Within r2SCAN meta-GGA, Ba2PdCmO6 (space group Fm-3m) is found to have a colour CIELAB (L*) of 41, a colour CIELAB (a*) of 5, a colour CIELAB (b*) of -15 and a colour CIELAB (C*) of 16.

ZrSi2 (space group P6222) was studied in r2SCAN meta-GGA, where its unscreened plasma energy of free electrons equals 4.79 eV, its least unscreened plasma energy over polarisations equals 4.22 eV, its lowest plasmon equals 18.28 eV, its sunlight absorbed by an opaque piece equals 44 %, its daylight through a 10 nm film equals 19 % and its width of hyperbolic range equals 0.00 eV.

Within r2SCAN meta-GGA, Sc4Pt3Sn (space group R-3m) is found to have a mean Bader charge (Sc) of 1.61 e, a mean Bader charge (Pt) of -1.90 e and a mean Bader charge (Sn) of -0.73 e.

Zr5Zn4Si4 (space group I4/m) was studied in r2SCAN meta-GGA, where its energy of formation equals -0.64 eV/atom.

Within r2SCAN meta-GGA, PbZn4SiTeO10 (space group Pnma) is found to have an energy above hull of 0.0 meV/atom, a cohesive energy of 4.36 eV/atom, a density of 6.17 g/cm³ and a formation energy with spin-orbit coupling of -1.744 eV/atom.

Within r2SCAN+U+rVV10, FeAl2I8 (space group C2/m) is found to have a mean Bader charge (Fe) of 1.08 e, a mean Bader charge (Al) of 2.18 e and a mean Bader charge (I) of -0.68 e.

CrPS4 (space group C2/m) was studied in r2SCAN+rVV10, where its volume equals 20.2 Å³/atom. As measured, CrPS4 (C2) has a volume of 20.16 Å³/atom (diffraction).

BaFe4O7 (space group P63/m) was studied in r2SCAN+U, where its largest spin moment within a sphere equals 3.95 μB, its mean spin splitting in the top 1 eV of filled states equals 0.008 eV, its mean spin splitting in the bottom 1 eV of empty states equals 0.004 eV and its best other order less best altermagnet equals 47 meV per magnetic atom.